AlGaInP3 in No. 156, +0.8% uniaxial deformation along [0001] by PBEsol (remark: without LO-TO splitting) -> highest optical phonon frequency at Γ 430 cm-1
Al5CuMoW in No. 123 by r2SCAN (remark: without LO-TO splitting) -> highest optical phonon frequency at Γ 400 cm-1
YGa2N3 in No. 156 by PBEsol (remark: without LO-TO splitting) -> highest optical phonon frequency at Γ 699 cm-1
NaNCO in No. 160, biaxial ε∥ = +0.5%, (0001) plane by PBEsol (remark: without LO-TO splitting) -> highest optical phonon frequency at Γ 2265 cm-1
WZrSi in No. 156 by PET-OMat-S (machine-learned potential) (remark: without LO-TO splitting) -> highest optical phonon frequency at Γ 413 cm-1
Heusler AlPd2Ti in No. 225 by PET-OMAD-S (machine-learned potential) (remark: without LO-TO splitting) -> highest optical phonon frequency at Γ 269 cm-1
Li2RhAl in F-43m, on the lattice of Li2AgAl by PET-OMAD-S (machine-learned potential) (remark: without LO-TO splitting) -> highest optical phonon frequency at Γ 376 cm-1
GaAlN2 in R-3m by PBEsol (remark: without LO-TO splitting) -> highest optical phonon frequency at Γ 755 cm-1
L12 Ga3Sc by PBEsol (remark: without LO-TO splitting) -> highest optical phonon frequency at Γ 255 cm-1
NiAl in No. 166 by PET-OMAD-S (machine-learned potential) (remark: without LO-TO splitting) -> highest optical phonon frequency at Γ 339 cm-1
Cu3Au-type Cu3Pt by MEAM (force field) (remark: without LO-TO splitting) -> highest optical phonon frequency at Γ 201 cm-1
Heusler LiAg2Sn in Fm-3m by r2SCAN (remark: without LO-TO splitting) -> highest optical phonon frequency at Γ 273 cm-1
Cu2BaSe2 in No. 139 by PBEsol (remark: without LO-TO splitting) -> highest optical phonon frequency at Γ 184 cm-1
wurtzite boron monophosphide in No. 186 by PET-OMAD-S (machine-learned potential) (remark: without LO-TO splitting) -> highest optical phonon frequency at Γ 788 cm-1 [expt.: BP (zinc blende, F-43m): highest zone-centre phonon = 794 cm⁻¹ (300 K, Raman scattering)]
CrB-type vanadium monoboride by r2SCAN (remark: without LO-TO splitting) -> highest optical phonon frequency at Γ 791 cm-1
half-Heusler NiTiGe by PBEsol (remark: without LO-TO splitting) -> highest optical phonon frequency at Γ 289 cm-1
LiI in Fm-3m, -1.5% biaxial strain in the (001) plane by PBEsol (remark: without LO-TO splitting) -> highest optical phonon frequency at Γ 190 cm-1 [expt.: LiI (Fm-3m): highest zone-centre phonon = 144 cm⁻¹ (film, far-infrared transmission)]
Sc2InAlN4 in Cmmm by PET-OMat-S (machine-learned potential) (remark: without LO-TO splitting) -> highest optical phonon frequency at Γ 643 cm-1
Ti2NbCN2 in I4mm by PBEsol (remark: without LO-TO splitting) -> highest optical phonon frequency at Γ 669 cm-1
C (carbon) in No. 227, +0.8% uniaxial deformation along [001] by RPBE (remark: without LO-TO splitting) -> highest optical phonon frequency at Γ 1273 cm-1 [expt.: unstrained C (diamond, Fd-3m): highest zone-centre phonon = 1332 cm⁻¹ (single crystal, Raman)]
rock-salt TiN in Fm-3m, +0.8% uniaxial strain along [111] by MEAM (force field) (remark: without LO-TO splitting) -> highest optical phonon frequency at Γ 542 cm-1
MgNaAs in No. 129, biaxial ε∥ = -1%, (001) plane by PBEsol (remark: without LO-TO splitting) -> highest optical phonon frequency at Γ 316 cm-1
PbFCl-type lanthanum fluoride sulfide, biaxial ε∥ = -1.5%, (001) plane by PBEsol (remark: without LO-TO splitting) -> highest optical phonon frequency at Γ 336 cm-1
TiSiC2 in No. 115 by PBE (remark: without LO-TO splitting) -> highest optical phonon frequency at Γ 802 cm-1
TaSi3C4 in No. 156 by PBEsol (remark: without LO-TO splitting) -> highest optical phonon frequency at Γ 836 cm-1
zinc-blende gallium(III) phosphide in No. 216, under an applied pressure of 1 GPa by PBEsol (remark: without LO-TO splitting) -> highest optical phonon frequency at Γ 362 cm-1 [expt.: GaP (F-43m) at ambient pressure: highest zone-centre phonon = 364.2 cm⁻¹ (far-infrared ellipsometry)]
B1 tantalum monocarbide, under an applied pressure of 10 GPa by r2SCAN (remark: without LO-TO splitting) -> highest optical phonon frequency at Γ 572 cm-1
HfZrW2N4 in I-4m2 by PET-MAD-S 1.6 (machine-learned potential) (remark: without LO-TO splitting) -> highest optical phonon frequency at Γ 490 cm-1
PdHf2 in No. 139, biaxial ε∥ = -1%, (001) plane by r2SCAN (remark: without LO-TO splitting) -> highest optical phonon frequency at Γ 173 cm-1
O3-lithium cobaltate, under an applied pressure of 3 GPa by PBEsol (remark: without LO-TO splitting) -> highest optical phonon frequency at Γ 595 cm-1 [expt.: LiCoO2 (rhombohedral layered, R-3m) at ambient pressure: highest zone-centre phonon = 595 cm⁻¹ (Raman spectroscopy)]
wurtzite ZnS in P63mc by PET-OMat-S (machine-learned potential) (remark: without LO-TO splitting) -> highest optical phonon frequency at Γ 323 cm-1 [expt.: ZnS (F-43m): highest zone-centre phonon = 276.9 cm⁻¹ (inelastic neutron scattering at room temperature)]
C15 Ni2Sc by PET-OMAD-S (machine-learned potential) (remark: without LO-TO splitting) -> highest optical phonon frequency at Γ 338 cm-1